Calculated properties

1. tetragonal ZrNiCuSi₂ in I4̄m2, #119: SevenNet-0 (machine-learned potential) modulus of rigidity (Hill average) 40.82 GPa, Young's modulus (Voigt–Reuss–Hill average) 112.0 GPa, elastic modulus C11 180.2 GPa, elastic modulus C12 119.1 GPa, elastic modulus C13 128.0 GPa, elastic modulus C33 212.2 GPa
2. rhombohedral In₃BP₄ in R3m, #160: PET-MAD-S 1.6 (machine-learned potential) (remark: without LO-TO splitting) highest-frequency Γ mode without LO–TO splitting 710 1/cm
3. Ge6TeSe3S2 in P1, -3% biaxial strain in the (001) plane: PBEsol longest Ge–X distance (X = first-shell neighbor) 3.143 Å, ε_⊥ (normal to the (001) plane) 2.247 %
4. Pd3Sn in P63/mmc: PBEsol average volume per atom 16 Å³/atom; vs lab value: Pd3Sn (Pm-3m): volume 15.71 Å³/atom (diffraction)